Simulation summary

compound & symmetry & case & experimental value & theory & remark & result \\
\hline
tetragonal MnCoFe2 & P4/mmm & +1.5% uniaxial strain along [001] & - & MACE-MPA-0 (machine-learned potential) & - & V/N 11.5 Å3/atom \\
zircon-type hafnium silicate & - & -0.75% uniaxial strain along [110] & unstrained HfSiO4 (I41/amd): volume = 10.73 Å³/atom (diffraction) & PBEsol & - & V/N 10.7 Å3/atom \\
hexagonal Ti4PbSiN2 & P-6m2 & - & - & HSE06 & - & B_0 171 GPa \\
monoclinic Mn3SeO8 & P2 & - & - & r2SCAN & not the ground state & formation enthalpy -1.59 eV/atom \\